DFT results

BiSb3S6 (P21/m, monoclinic); r²SCAN+rVV10; heat of formation: -0.3 eV per atom
SrSn2O5 (Cmce); HSE; calculated bandgap: 3.1 eV
Hf3Te2 (I4/mmm); r²SCAN+rVV10; ω_p,a: 3.67 eV; Drude plasma frequency for E ∥ b: 3.67 eV; intraband plasma frequency for c-axis polarisation: 1.29 eV; ħω_p (largest principal component): 3.67 eV
Sr3Nb2O7 (Cmcm, orthorhombic), temperature: 300, grain: 20; Boltzmann equation in r²SCAN (remark: without scattering by electrons; metallic, and in good metals electrons carry most of the heat; the lattice part leaves out scattering by electrons, so may be too high); mean κ_lat at T = 300 K obtained by solving the phonon Boltzmann equation with r2SCAN force constants: 2.20 W/mK; lowest directional κ_L at 300 K (r2SCAN, phonon BTE): 1.55 W/mK; ratio of maximum to minimum directional lattice thermal conductivity at 300 K from the Boltzmann transport equation with the r2SCAN functional: 1.70; isotropically averaged lattice contribution to the thermal conductivity for a crystallite size of 20 nm at 300 K (DFT, r2SCAN): 1.79 W/mK
Ti3MoRh (Cmcm, orthorhombic); r²SCAN; shear modulus μ: 75 GPa; modulus of elasticity: 190 GPa
alpha-barium dichromate; r²SCAN+U, harmonic; softest zone-centre optic mode frequency (r²SCAN+U, negative when imaginary): 21 cm-1; ω_max(Γ) (r2SCAN+U, no LO-TO splitting): 1048 cm-1; lowest phonon frequency at cell-doubling wave vectors (r2SCAN+U, negative if imaginary): -19 cm-1; imaginary soft-mode frequency from r2SCAN with a Hubbard U correction (most negative value, 0 if none): -19 cm-1; maximum phonon frequency (r2SCAN+U): 1061 cm-1
Ti2Co3Sn2 (R3m); r²SCAN; incompressibility: 150 GPa
NbIrGe (Pnma, orthorhombic), (112) surface plane; r²SCAN; WF: 4.7 eV
Li2Mg3Si2 (R3m, rhombohedral); HSE; calculated minimum direct band gap: 1.16 eV
ScAlO3 perovskite (Pnma), temperature: 300; HSE; BTE-calculated κ_latt in the direction of easiest heat flow at 300 K (DFT-HSE06): 11.64 W/mK; orientation-averaged phonon thermal conductivity at 300 K excluding phonon-isotope scattering (BTE with the HSE06 hybrid functional): 10.91 W/mK; proportion of heat-carrying phonon scattering due to 4-phonon interactions at 300 K (Peierls-Boltzmann equation, HSE06 hybrid functional): 7.9 %; MFP below which phonons contribute 50% of κ_lat at 300 K (HSE06, BTE): 35.3 nm; lattice contribution to the a-axis thermal conductivity at 300 K (HSE06 + BTE): 10.88 W/mK; κ_L along b at 300 K (BTE, HSE06): 10.11 W/mK
BaFeF4 (Cmc21); r²SCAN+rVV10; maximum on-site magnetic moment: 3.36 μ_B; saturation magnetisation μ_0M_s: 0.00 T; energy by which FM order is favored over the best competing order: -33 meV per magnetic atom [experiment: ordered moment = 4.1 μB (for Fe, 4.2 K)]
CaIn2Bi2 (P63/mmc, hexagonal); r²SCAN; hyperbolic bandwidth: 0.00 eV; CIELAB chroma: 3; CIE 1976 lightness (L*): 76; red–green coordinate a*: -1; b* component in CIE L*a*b* color space: -3; flat-surface solar absorptance: 54 %
chalcopyrite ZnGeP2 (I-42d), temperature: 300; HSE; κ_L along c at 300 K (HSE06, phonon BTE): 42.09 W/mK [experiment: thermal conductivity = 36 W/(m K) (along c, 300 K)]
Mg2W3O8 (P63mc, hexagonal); Boltzmann equation in r²SCAN+U; proportion of κ_lat due to intermode phonon tunnelling at 300 K (Boltzmann transport, r²SCAN+U): 1.38 %; κ_L,max/κ_L,min (r2SCAN+U, 300 K): 2.08; lattice thermal conductivity along the least conductive direction at 300 K (r2SCAN+U): 11.6 W/mK; average frequency-normalised phonon broadening at 300 K at the r2SCAN+U level: 0.8 %; Tr(κ_ph)/3 at 300 K from the phonon Boltzmann equation at the r2SCAN+U level: 19.94 W/mK
CuGeF6 (P-1, triclinic); Boltzmann equation in r²SCAN (remark: without scattering by spins); ratio of maximum to minimum directional lattice thermal conductivity at 300 K from the Boltzmann transport equation with the r2SCAN functional: 2.10; lowest directional κ_L at 300 K (r2SCAN, phonon BTE): 3.10 W/mK; orientationally averaged κ_lat at 300 K from r2SCAN: 4.96 W/mK
YGaTe2 (P21/m, monoclinic); r²SCAN+rVV10 with the gap of HSE06, with independent particles; largest principal refractive index at 1550 nm: 4.37